formula, symmetry, case, functional, remark, result, experiment
Au3Ga3Sn2, Pmm2, -, PBEsol, -, D(E) averaged from about 0.2 eV below to about 0.2 eV above E_F 0.473 states/eV per atom, -
CrMnSe2, P-3m1, under 10 GPa, PBE, not the ground state, magnetic moment 1.74 μ_B/atom, -
CrN2Nb, P-6m2, -, MACE-MPA-0 (machine-learned potential), -, heat of formation -0.64 eV atom⁻¹, -
MoTa6, C2/m, +3% [010] uniaxial strain, SevenNet-0 (machine-learned potential), -, strain-induced change in total energy 3.694 meV/atom; uniaxial stress (tension positive) 2.139 GPa, -
Al3As2Sb, I-4m2, -, AM05, doubtful, electron band mass 0.13 mₑ, -
ordered SnS1.4Se0.6, P3m1, "P3m1 ordering, 20% unlike pairs", PBEsol0, -, calculated bandgap energy 2.12 eV, "SnS1.4Se0.6 (alloy, P-3m1): band gap 1.65 eV (300 K, optical absorption)"
Al6CuPt2Ti3, Imm2, "biaxial ε_∥ = +1%, (010) plane", PET-OMAD-S (machine-learned potential), -, mean atomic volume 15.0 Å³/atom, -
ordered Na3OCl0.5Br0.5, P4/mmm, -, PBE, -, mean atomic volume 19.1 Å³/atom, -
Co3Ni2Si10, C2/m, -, PET-OMat-S (machine-learned potential), -, minimum optical phonon frequency ω_min at the Γ point (imaginary modes negative) 155.4 1/cm, -
S4SnSr2, Ama2, "biaxial ε_∥ = +2.4%, (010) plane", PBEsol, -, hole effective mass (harmonic mean over directions) 0.775 mₑ; strain-induced change in total energy 7.207 meV/atom; mean in-plane stress σ_∥ (positive = tensile) 1.818 GPa, -
ordered Hf0.2Ti0.8N, Immm, -, RPBE, -, D(E) averaged from about 0.2 eV below to about 0.2 eV above E_F 0.416 states/eV per atom, -
Ca3Cl2Cu2O4, I4/mmm, "biaxial ε_∥ = -1%, (001) plane", PBE, doubtful, D(E) averaged from about 0.4 eV below to about 0.4 eV above E_F 0.141 states/eV per atom, -
ordered In0.875Ga0.125Te0.125Se0.875, P3m1, +1.5% shear deformation between [11-20] and [1-100], rev-vdW-DF2, doubtful: the gap is so narrow that the bands may be crossed or inverted, calculated bandgap energy 0.04 eV, -
Mo2S8VW, Pmm2, "biaxial ε_∥ = -1.5%, (100) plane", PBE+D3(BJ), -, largest S–ligand distance in the first coordination shell 2.403 Å; strain perpendicular to the (100) plane 0.446 %, -
ordered Hf0.25Ti0.75O2, Immm, "biaxial ε_∥ = +2.4%, (001) plane", PBE, -, "calculated direct gap E_g,dir 1.973 eV", -
ordered SnSSe0.5Te0.5, P3m1, -, LDA, doubtful: it includes the strain energy of another functional's geometry, heat of formation -0.32 eV atom⁻¹, -
AsTi, P6_3/mmc, relaxed from P63/mmc, r2SCAN, -, D(E) averaged from about 0.2 eV below to about 0.2 eV above E_F 0.467 states/eV per atom; isotropic shear modulus μ (Hill approximation) 80.27 GPa; E_VRH 198.9 GPa; C11 202.7 GPa; C12 75.81 GPa; C13 92.90 GPa, -
MnCl2, -, sheet, HSE06, not the ground state, calculated bandgap energy 4.50 eV, -
Bi2PbSe4, -, "atomically thin sheet, uniaxial strain ε_yy = +2%, y in-plane and ⊥ shortest lattice vector", HSE06@PBE, -, "calculated direct gap E_g,dir 1.527 eV", -
Ge2Pt6Si, P-62m, -, SevenNet-0 (machine-learned potential), -, C11 187.4 GPa; C12 200.9 GPa; C13 162.9 GPa; C33 177.6 GPa; C44 -16.50 GPa, -
TlSe-type In0.5Ga0.5Se, -, "biaxial ε_∥ = -1.5%, (100) plane", r2SCAN, -, mean atomic volume 25.6 Å³/atom, -
Al4BN6Y, P3m1, under 3 GPa, HSE06@PBE, -, calculated bandgap energy 3.92 eV, -
ordered Sn0.25Si0.75, Pmma, +1.5% [010] uniaxial strain, PBE, doubtful, strain-induced change in total energy 1.698 meV/atom, -
ordered Sn0.5Si0.5O2, Cmmm, "biaxial ε_∥ = +0.8%, (100) plane", CHGNet 0.3.0+D3(BJ) (machine-learned potential), -, mean atomic volume 10.1 Å³/atom, -
PbHgSe2, R3m, -, PBE+D3(BJ), -, minimum optical phonon frequency ω_min at the Γ point (imaginary modes negative) 17.05 1/cm, -
O8SiTiZr2, Cmm2, -, rigid-ion Morse (force field), -, "isotropic shear modulus μ (Hill approximation) 131.2 GPa; E_VRH 336.1 GPa; polycrystalline Poisson's ratio ν (Hill average) 0.281; polycrystalline longitudinal elastic wave velocity v_l 9.439 km/s; speed of sound (shear waves, polycrystal) 5.208 km/s; Θ_D (elastic) 775.6 K", -
W, Im-3m, -, PBEsol, -, B_0 334 GPa, bulk modulus 323.2 GPa (300 K)
In2GaSe4, -, "sheet, +1.5% biaxial strain in its plane", PBEsol, -, "D(E) averaged from about 0.2 eV below to about 0.2 eV above E_F 0.410 states/eV per atom; strain-induced change in total energy 2.537 meV/atom; average in-plane stress σ_2D (+ tensile, − compressive) 1.421 N/m", -
CuSn, P4/mmm, -, PBEsol+D3(BJ), doubtful, avg. Fermi velocity v_F 12.15 10⁵ m/s, -
PtMgSe2, C2/m, -, PBE, -, mass density 7.230 g/cc; mean NN distance 2.572 Å; unit-cell parameter a 8.386 Å; unit cell dimension b 3.785 Å; cell parameter along the c axis 5.790 Å; interaxial angle β in the conventional cell 109.4 deg, -
RuNi3Si8, Cmmm, +0.5% biaxial strain in the (001) plane, PBEsol, -, mean atomic volume 13.5 Å³/atom, -
SrFBr, P63/mmc, -, PBEsol, -, "calculated direct gap E_g,dir 4.846 eV", -